First-principles data

At the WC level, a (010) slab of ScInAlN₃ (space group No. 44) (8.9 Å thin film) shows a calculated band-gap energy of 1.6 eV. According to TPSS, CaMgTi₄O₈ (space group No. 38) (remark: doubtful: it includes the strain energy of another functional's geometry) has a formation energy from the elements of -2.9 eV atom⁻¹. According to PBE+D3(BJ), Sb₄Se₃Te₂S (space group No. 6) has a formation energy from the elements of -0.2 eV atom⁻¹. According to PET-OMAD-S (machine-learned potential), B2NP (space group P3m1) has a mean atomic volume of 9 Å³ per atom. According to PBE, a F-on-O substitution (2-fold site) in Ba₂LaCu₂TaO₈ (space group No. 123) (1 out of 16) has an a-axis lattice constant of 4.023 Å, a c lattice constant of 12.54 Å, a doped-site bond distance d_avg, averaged over the 2 nearest neighbours of 2.135 Å and a volume change per atom of 3.113 %. According to PBE, a (100) slab of hafnium germanate (HfGeO₄) (space group No. 65) (6.6 Å thin film) has a ⟨d_NN⟩ of 1.905 Å, a vertical distance between the film's topmost and bottommost nuclei of 6.325 Å and a min. internuclear distance of 1.788 Å. At the PET-OMAD-S (machine-learned potential) level, W₂AlSi₃ (space group No. 99) shows a formation energy from the elements of -0.4 eV atom⁻¹. According to PBE+D3(BJ), a sheet of Ga3Te2Se (space group C2/m) (1 layer) has an ionization potential of 5.2 eV. According to LDA, the (100) surface of In6Al (space group C2/m) (17.5 Å film) (remark: doubtful: it includes the strain energy of another functional's geometry) has a surface energy per unit area of 0.5 J/m^2. At the PBEsol level, a (112̄0) slab of ordered In₀.₂₅Al₀.₇₅N (space group No. 156) (8.0 Å thin film) shows an ionization potential of 5.4 eV. At the PBE level, a (100) slab of ordered Hf₀.₅Zr₀.₅O₂ (space group No. 119) (4.0 Å thin film) (remark: doubtful: it includes the strain energy of another functional's geometry) shows a surface energy per unit area of 0.8 J/m^2. According to PBE, a (010) slab of TiRuO₄ (space group No. 65) (10.0 Å thin film) has a magnetization M of 0.2 Bohr magnetons per atom. At the HSE06@PBE level, a (112̄0) slab of ordered CdS₀.₇₅Se₀.₂₅ (space group No. 156) (10.6 Å thin film) shows an electron affinity of 4.2 eV. At the PBEsol level, a (101̄0) slab of PtAu (space group No. 166) (4.1 Å thin film) shows an E_vac − E_F of 5.6 eV. At the PBEsol level, rock-salt tin(II) telluride shows a B_0 of 47 GPa. When it is measured, the bulk modulus is 37.8 GPa (isotropic average of measured elastic constants). According to revTPSS, an isolated sheet of Mg₂CaCl₆ has an ionization potential of 8.3 eV.